Computed values

Compound; Space group; Theory; Average volume per atom [A^3/atom]; expt.
KAgCdSe2; Cmme; r2SCAN+rVV10; 27.4; -
CrU2N3; Immm; r²SCAN; 13.0; -
sanguite (KCuCl3); P21/c; r2SCAN+rVV10; 24.3; volume 24.06 Å³/atom (diffraction)
Cu2HgGeTe2Se2; Fmm2; r2SCAN+rVV10; 25.5; -
C6H4F3N; P212121; r2SCAN+rVV10; 10.0; volume 10.79 Å³/atom (200 K, diffraction)
Yb7Al5Ge8; C2/m; r²SCAN; 21.1; -
CoPd5P; P4/mmm; r²SCAN; 14.6; -
CuMn3O8; R-3m; r2SCAN+U; 11.0; -